[MACE-MPA-0 (machine-learned potential)] theta-aluminum(III) oxide: cell volume per atom = 9.7 Å³/atom; vs lab value: volume 9.37 Å³/atom (diffraction)
[r²SCAN+rVV10] (1 0 0) nickel monosilicide surface (Pmmn), thickness t = 13.3 Å: electronic DOS in a window of about ±0.2 eV centered on the Fermi energy = 0.296 states/eV per atom